First-principles data

formula & symmetry & case & method & remark & result & experimental value \\
\hline
B20 manganese silicide & P2₁3 & - & v2-sregTM & - & net spin moment 0.50 μB/atom & saturation moment per atom = 0.2 μB (cubic B20, single crystal, SQUID magnetometry) \\
trigonal cesium potassium sodium antimonide CsKNaSb & P3̄m1 & -3% uniaxial strain parallel to [112̄0] & HSE06 & without LO-TO splitting & maximum zone-center phonon frequency (no LO-TO splitting) 159 cm^-1 & - \\